With r2SCAN, we obtain for Ca2AgAl [Cmcm] a mean atomic volume of 25 Å³/atom.
With HSE06+D3, we obtain for MgIn2GeN4 [I-42m] a mean atomic volume of 13 Å³/atom.
Calculations on Hg2Sb3Cl [C2/c] with vdW-DF3-opt2 yield a mean atomic volume of 31 Å³/atom.
With HSE06, we obtain for Ag2HgGeS4 [Pc] a mean atomic volume of 23 Å³/atom.
With r2SCAN+rVV10, we obtain for BaSrLaBiO6 [P-1] a mean atomic volume of 16 Å³/atom.
Calculations on Bi2Al2Te5 [P-3m1] with rev-vdW-DF2 yield a mean atomic volume of 30 Å³/atom.
Calculations on ScZrCoSi2 [C2/m] with r2SCAN yield a mean atomic volume of 16 Å³/atom.
Calculations on AgAuCl4 [C2/c] with r2SCAN+D4 yield a mean atomic volume of 25 Å³/atom. As measured, it has a volume of 24.88 Å³/atom (diffraction).